Simulation summary

HoPO4 (I41/amd); revPBE+D3; aggregate shear modulus: 64.9 GPa; isotropic modulus of elasticity E: 170 GPa; Poisson coefficient ν in the isotropic approximation: 0.309; elastic tensor component C11: 282 GPa; elastic tensor component C12: 28.2 GPa; elastic tensor component C13: 96.8 GPa [experimental value: Young's modulus 170 GPa (polycrystal, 98% dense), Poisson's ratio 0.299 (polycrystal, 98% dense)]